Simulation summary

intermetallic LiCu3 (I4/mmm), -1.5% equibiaxial strain in (110), other strain components zero by GGA-PBE → mean distance to the closest neighbouring atom 2.542 angstrom, d_min(Cu–first shell) 2.542 angstrom, longest Cu bond length in the first coordination shell 2.580 angstrom
zirconium chromium boride Zr2CrB2 (P4/mbm), +3% equibiaxial strain in (001), other strain components zero by GGA-PBE (remark: not the ground state) → N(E) within ~0.2 eV of EF 0.747 states/eV per atom, spin polarisation near the Fermi level -49.75 %, maximum spin magnetic moment on a single atom 1.261 μ_B, strain energy Es 29.68 meV/atom, average in-plane stress (tensile positive) 11.21 GPa
zinc-blende ZnS (F-43m), +1% biaxial strain in the (111) plane, other dimensions held by HSE06@PBE → computed energy band gap 3.27 eV [lab value: unstrained ZnS (zincblende, F-43m): band gap 3.7 eV (300 K)]
lead tin oxide PbSnO2 (Pma2), +2% biaxial strain parallel to (001) by PBE0@PBE (remark: doubtful: the k-points may have missed a band edge, or a crossing of bands) → computed energy band gap 3.12 eV
WSSe (P-3m1) by PBE+D3(BJ) → computed energy band gap 0.72 eV [lab value: WSSe (P3m1): optical gap 1.84 eV (film, 1 layer, photoluminescence band centre)]
HfSnGe2O8 (Cmm2), +2.25% biaxial strain parallel to (001) by GGA-PBEsol → atomic volume 11.2 Å^3/atom
L12 AuCu3 (Pm-3m) by GGA-PBEsol → lattice parameter a 3.731 angstrom, theoretical density 12.39 g/cm^3, mean distance to the closest neighbouring atom 2.638 angstrom, d_min(Cu–first shell) 2.638 angstrom, longest Cu bond length in the first coordination shell 2.638 angstrom [lab value: a = 3.75 Å (L1_2)]
ordered HfS0.5Se1.5 (P3m1) by rev-vdW-DF2 (remark: without LO-TO splitting) → highest Γ-point phonon frequency 301 1/cm
Ba2SiN2Cl2 (C2/m) by GGA-PBE → G_Hill 12.66 GPa, E_Hill 33.52 GPa, Poisson's ratio (Voigt–Reuss–Hill average) 0.323, polycrystalline longitudinal elastic wave velocity vl 3.693 km/s, polycrystalline transverse sound velocity 1.887 km/s
titanium tin carbide Ti5SnC6 (C2/m), keeping the Ti5SnN6 lattice by GGA-PBE → N(E) within ~0.4 eV of EF 0.203 states/eV per atom
Bi6Te5Se (P3m1), [1-100] axis strained by +2%, remaining dimensions unchanged by LDA → strain energy Es 3.340 meV/atom, σ (uniaxial, tension positive) 1.617 GPa
manganese cobalt tungsten oxide MnCoW2O8 (P2) by GGA-PBEsol → maximum spin magnetic moment on a single atom 4.120 μ_B
ordered YIn0.5Ga0.5O3 (P-6m2), ε_[11-20] = +2%, uniaxial by LDA → harmonic mean of the directional hole effective masses 1.116 m_e
HfGeSi4N8 (R3m) by HSE06@PBE → computed lowest direct bandgap 2.733 eV
Na3PS2Se2 (Fmm2) by PET-OMAD-S (machine-learned potential) → G_Hill 11.32 GPa, E_Hill 29.08 GPa
lanthanum pyrosilicate (La2Si2O7) (Fd-3m) by GGA-PBE → lattice parameter a 10.07 angstrom, theoretical density 5.803 g/cm^3, mean distance to the closest neighbouring atom 1.975 angstrom, d_min(La–first shell) 2.180 angstrom, longest La bond length in the first coordination shell 2.180 angstrom [lab value: La2Si2O7 (type G (pseudo-orthorhombic, P21/n), P21/c): density 4.71 g/cm³ (powder, X-ray density)]
α-cadmium indium selenide, -0.5% biaxial strain parallel to (001) by r²SCAN → electron band mass 0.15 m_e [lab value: unstrained CdIn2Se4 (α, P-42m): electron mass 0.15 m_e (300 K, thermoelectric power)]
LaTiAl4 (P6/mmm), +4.5% uniaxial strain along [11-20], other dimensions held by rev-vdW-DF2 → N(E) within ~0.2 eV of EF 0.715 states/eV per atom, strain energy Es 18.26 meV/atom, σ (uniaxial, tension positive) 6.217 GPa
Rb3NbO8 (I-42m) by GGA-PBE → atomic volume 17.8 Å^3/atom
CuCl (Fm-3m) by HSE06 → computed lowest direct bandgap 4.009 eV [lab value: CuCl (F-43m): band gap 3.31 eV]
Rh2Au2CSe (P4mm) by GGA-PBEsol (remark: doubtful) → N(E) within ~0.2 eV of EF 0.383 states/eV per atom
intermetallic Ti7Cu3Al4 (P4mm) by GGA-PBE → computed energy band gap 0.00 eV
intermetallic FeMn2 (P-3m1) by rVV10 (remark: doubtful; without LO-TO splitting) → highest Γ-point phonon frequency 280 1/cm
Ga5PAs4 (R3m) by PET-MAD-S 1.6 (machine-learned potential) → elastic stiffness coefficient c44 36.98 GPa